DFT results

formula & symmetry & case & theory & result & experiment \\
\hline
PtSSe & P3m1 & P3m1 site ordering, fraction of unlike pairs = 25% & PBE+D3(BJ) & a-axis lattice constant 3.638 Å; lattice constant c 10.33 Å; ρ 8.585 g cm⁻³; avg. NN distance r$_{NN}$ 2.454 Å & - \\
Sb2Te3 & R-3m & at 4.5 GPa & PBE+D3(BJ) & a-axis lattice constant 4.161 Å; lattice constant c 28.98 Å; ρ 7.183 g cm⁻³; avg. NN distance r$_{NN}$ 2.982 Å; minimum first-shell coordination distance d$_{min}$ of Sb 2.958 Å; longest Sb bond length in the first coordination shell 3.081 Å & Sb2Te3 (R-3m) at ambient pressure: density 6.44 g/cm³ (298 K); Sb2Te3 (tetradymite, R-3m) at ambient pressure: a = 4.25, c = 30.3 Å (298 K) \\
LiFeP & P4/nmm & - & r2SCAN meta-GGA & a-axis lattice constant 3.672 Å; lattice constant c 5.843 Å; ρ 3.953 g cm⁻³; avg. NN distance r$_{NN}$ 2.335 Å; minimum first-shell coordination distance d$_{min}$ of Li 2.628 Å; longest Li bond length in the first coordination shell 2.732 Å & a = 3.692, c = 6.031 Å (powder X-ray diffraction) \\
ordered CoGe$_{0.25}$Si$_{0.75}$ & R3 & -1.5% (0001) biaxial strain & r2SCAN meta-GGA & a-axis lattice constant 6.160 Å; lattice constant c 7.807 Å; ρ 7.623 g cm⁻³; avg. NN distance r$_{NN}$ 2.294 Å; minimum first-shell coordination distance d$_{min}$ of Ge 2.355 Å; longest Ge bond length in the first coordination shell 2.735 Å & - \\
SrLuAl$_{4}$Ge$_{4}$ & P2/m & - & DFT (PBE) & a-axis lattice constant 6.913 Å; unit-cell edge length b 4.253 Å; lattice constant c 7.430 Å; ρ 5.025 g cm⁻³; avg. NN distance r$_{NN}$ 2.643 Å; lattice parameter β (conventional cell) 90.05 degrees & - \\
ordered Hg$_{0.25}$Mg$_{0.75}$S & Pm & under 4.5 GPa & DFT (PBEsol) & a-axis lattice constant 6.390 Å; unit-cell edge length b 3.989 Å; lattice constant c 6.817 Å; ρ 3.839 g cm⁻³; avg. NN distance r$_{NN}$ 2.401 Å; mean Mg-site bond distance (CN = 4) 2.393 Å & - \\
Al$_{8}$C$_{4}$S$_{3}$O & R3m & +1.5% (0001) biaxial strain & DFT (PBEsol) & a-axis lattice constant 6.863 Å; lattice constant c 17.90 Å; ρ 2.567 g cm⁻³; avg. NN distance r$_{NN}$ 2.005 Å; minimum first-shell coordination distance d$_{min}$ of Al 1.890 Å; longest Al bond length in the first coordination shell 2.022 Å & - \\
LiAsSe$_{2}$ & Cm & - & DFT-LDA & a-axis lattice constant 5.388 Å; unit-cell edge length b 5.322 Å; lattice constant c 5.551 Å; ρ 5.010 g cm⁻³; avg. NN distance r$_{NN}$ 2.459 Å; lattice parameter β (conventional cell) 92.92 degrees & - \\
wurtzite BeTe & P63mc & -0.75% biaxial strain in the (0001) plane & DFT (PBEsol) & a-axis lattice constant 3.918 Å; lattice constant c 6.536 Å; ρ 5.221 g cm⁻³; avg. NN distance r$_{NN}$ 2.411 Å; minimum first-shell coordination distance d$_{min}$ of Be 2.411 Å; longest Be bond length in the first coordination shell 2.433 Å & unstrained BeTe (zincblende, F-43m): density 5.09 g/cm³ (calculated (X-ray) density) \\
YSc2In2N5 & R-3m & -1.5% biaxial strain in the (0001) plane & DFT (PBE) & a-axis lattice constant 3.281 Å; lattice constant c 40.15 Å; ρ 6.368 g cm⁻³; avg. NN distance r$_{NN}$ 2.306 Å; minimum first-shell coordination distance d$_{min}$ of N 2.264 Å; longest N bond length in the first coordination shell 2.354 Å & - \\
Fe$_{2}$Ni & I4/mmm & under 4.5 GPa & DFT (PBE) & a-axis lattice constant 2.472 Å; lattice constant c 11.04 Å; ρ 8.389 g cm⁻³; avg. NN distance r$_{NN}$ 2.472 Å; minimum first-shell coordination distance d$_{min}$ of Ni 2.472 Å; longest Ni bond length in the first coordination shell 2.507 Å & - \\
ordered Si$_{2.5}$Ge$_{0.5}$N$_{4}$ & Cc & - & r2SCAN meta-GGA & a-axis lattice constant 7.805 Å; unit-cell edge length b 13.56 Å; lattice constant c 5.675 Å; ρ 3.594 g cm⁻³; avg. NN distance r$_{NN}$ 1.734 Å; lattice parameter β (conventional cell) 90.61 degrees & - \\
In$_{2}$AlAsSb$_{2}$ & P3m1 & under 2 GPa & DFT (PBEsol) & a-axis lattice constant 4.372 Å; lattice constant c 10.69 Å; ρ 5.397 g cm⁻³; avg. NN distance r$_{NN}$ 2.608 Å & - \\
TiSn3S5Se3 & P3m1 & +2.4% uniaxial strain along [1-100] & PBE+D3(BJ) & a-axis lattice constant 3.718 Å; lattice constant c 23.29 Å; ρ 4.841 g cm⁻³; minimum first-shell coordination distance d$_{min}$ of Sn 2.575 Å; longest Sn bond length in the first coordination shell 2.701 Å; mean transverse normal strain -0.611 % & - \\
ordered Mg$_{0.5}$Cd$_{0.5}$CuO$_{2}$ & P4mm & under 5 GPa & r2SCAN+rVV10 & a-axis lattice constant 3.849 Å; lattice constant c 6.175 Å; ρ 5.951 g cm⁻³; avg. NN distance r$_{NN}$ 1.973 Å; minimum first-shell coordination distance d$_{min}$ of Mg 1.927 Å; longest Mg bond length in the first coordination shell 1.927 Å & - \\
ordered Hf$_{0.5}$Zr$_{0.5}$N & P4/mmm & under 9 GPa & DFT (PBEsol) & a-axis lattice constant 3.167 Å; lattice constant c 4.475 Å; ρ 11.02 g cm⁻³; avg. NN distance r$_{NN}$ 2.237 Å; minimum first-shell coordination distance d$_{min}$ of Zr 2.237 Å; longest Zr bond length in the first coordination shell 2.239 Å & - \\
MgMn$_{2}$O$_{4}$ & Fddd & - & DFT (PBE) & a-axis lattice constant 8.056 Å; unit-cell edge length b 8.154 Å; lattice constant c 9.526 Å; ρ 4.207 g cm⁻³; avg. NN distance r$_{NN}$ 1.932 Å & - \\
TiMo3Se4Te4 & P3m1 & +2% biaxial strain in the (0001) plane & PBE+D3(BJ) & a-axis lattice constant 3.476 Å; lattice constant c 26.02 Å; ρ 7.086 g cm⁻³; avg. NN distance r$_{NN}$ 2.624 Å; minimum first-shell coordination distance d$_{min}$ of Se 2.524 Å; longest Se bond length in the first coordination shell 2.573 Å & - \\
cubic Laves phase CaPt$_{2}$ & - & under 1.5 GPa & DFT (PBE) & a-axis lattice constant 7.682 Å; ρ 12.61 g cm⁻³; avg. NN distance r$_{NN}$ 2.872 Å; mean Pt-site bond distance (CN = 6) 2.716 Å & CaPt2 (Fd-3m) at ambient pressure: a = 7.629 Å (powder) \\
Cu2InGaO4 & P-3m1 & -2% uniaxial strain along [0001] & DFT (PBEsol) & a-axis lattice constant 3.165 Å; lattice constant c 11.31 Å; ρ 6.358 g cm⁻³; avg. NN distance r$_{NN}$ 1.882 Å; minimum first-shell coordination distance d$_{min}$ of In 2.139 Å; longest In bond length in the first coordination shell 2.139 Å & - \\
ordered Hf$_{0.5}$Zr$_{0.5}$Se$_{2}$ & - & two-dimensional crystal & DFT (PBEsol) & a-axis lattice constant 3.729 Å; unit-cell edge length b 6.445 Å; avg. NN distance r$_{NN}$ 2.658 Å; separation of the outermost nuclei along the surface normal 3.155 Å; minimum first-shell coordination distance d$_{min}$ of Se 2.652 Å; longest Se bond length in the first coordination shell 2.677 Å & - \\
anatase TiO$_{2}$ & I4$_{1}$/amd & +1% (110) biaxial strain & DFT (PBEsol) & a-axis lattice constant 3.772 Å; lattice constant c 9.659 Å; ρ 3.861 g cm⁻³; avg. NN distance r$_{NN}$ 1.933 Å; minimum first-shell coordination distance d$_{min}$ of O 1.933 Å; longest O bond length in the first coordination shell 1.992 Å & unstrained TiO2 (anatase, I41/amd): a = 3.782, c = 9.502 Å (single crystal, diffraction), density 3.894 g/cm³ (298 K) \\
Nb$_{2}$CN & R$\bar{3}$m & - & DFT-LDA & a-axis lattice constant 3.109 Å; lattice constant c 30.42 Å; ρ 8.287 g cm⁻³; avg. NN distance r$_{NN}$ 2.188 Å; minimum first-shell coordination distance d$_{min}$ of Nb 2.181 Å; longest Nb bond length in the first coordination shell 2.211 Å & - \\
CsSn$_{2}$Cl$_{5}$ & I4/mcm & - & DFT (PBE) & a-axis lattice constant 8.228 Å; lattice constant c 15.56 Å; ρ 3.451 g cm⁻³; avg. NN distance r$_{NN}$ 2.788 Å; minimum first-shell coordination distance d$_{min}$ of Cs 3.676 Å; longest Cs bond length in the first coordination shell 3.891 Å & a = 8.153, c = 14.882 Å (diffraction) \\
hcp Co & P6$_{3}$/mmc & +0.8% (0001) biaxial strain & DFT (PBE) & a-axis lattice constant 2.511 Å; lattice constant c 4.014 Å; ρ 8.927 g cm⁻³; avg. NN distance r$_{NN}$ 2.476 Å; minimum first-shell coordination distance d$_{min}$ of Co 2.476 Å; longest Co bond length in the first coordination shell 2.511 Å & unstrained Co (hexagonal, P63/mmc): density 8.9 g/cm³ (298 K); unstrained Co (α, hcp, P63/mmc): a = 2.51, c = 4.1 Å \\
AuCu$_{3}$Sn$_{4}$ & Pmma & -2% (001) biaxial strain & r2SCAN meta-GGA & a-axis lattice constant 5.130 Å; unit-cell edge length b 4.092 Å; lattice constant c 14.89 Å; ρ 9.168 g cm⁻³; avg. NN distance r$_{NN}$ 2.624 Å; minimum first-shell coordination distance d$_{min}$ of Au 2.565 Å & - \\
ordered Ge$_{0.375}$Si$_{0.625}$ & Cmm2 & - & r2SCAN meta-GGA & a-axis lattice constant 7.802 Å; unit-cell edge length b 7.808 Å; lattice constant c 5.518 Å; ρ 3.540 g cm⁻³; avg. NN distance r$_{NN}$ 2.377 Å & - \\
Y2GaVO7 & Cm & -0.75% uniaxial strain along [010] & DFT (PBEsol) & a-axis lattice constant 6.892 Å; unit-cell edge length b 9.172 Å; lattice constant c 5.066 Å; ρ 4.351 g cm⁻³; avg. NN distance r$_{NN}$ 1.843 Å; minimum first-shell coordination distance d$_{min}$ of V 1.676 Å & - \\
BaPbZr$_{2}$O$_{6}$ & Pmm2 & - & DFT (PBEsol) & a-axis lattice constant 4.165 Å; unit-cell edge length b 8.324 Å; lattice constant c 4.201 Å; ρ 7.103 g cm⁻³; avg. NN distance r$_{NN}$ 2.180 Å; minimum first-shell coordination distance d$_{min}$ of Ba 2.854 Å & - \\
In$_{2}$PO$_{5}$ & P$\bar{1}$ & -0.5% (001) biaxial strain & DFT (PBEsol) & a-axis lattice constant 5.229 Å; unit-cell edge length b 6.342 Å; lattice constant c 6.840 Å; ρ 5.672 g cm⁻³; avg. NN distance r$_{NN}$ 1.770 Å; minimum first-shell coordination distance d$_{min}$ of O 1.534 Å & In2PO5 (P-1): a = 5.22, b = 6.322, c = 6.789 Å (crystal structure determination, on the paper's own axes) \\
Li$_{5}$Fe$_{7}$O$_{12}$ & C2 & - & PBE+U & a-axis lattice constant 5.157 Å; unit-cell edge length b 8.995 Å; lattice constant c 9.878 Å; lattice parameter β (conventional cell) 100.6 degrees & - \\
CoNi$_{4}$Si$_{10}$ & R$\bar{3}$m & under 6 GPa & DFT (PBEsol) & a-axis lattice constant 3.750 Å; lattice constant c 45.93 Å; ρ 5.116 g cm⁻³; avg. NN distance r$_{NN}$ 2.278 Å; minimum first-shell coordination distance d$_{min}$ of Si 2.240 Å; longest Si bond length in the first coordination shell 2.645 Å & - \\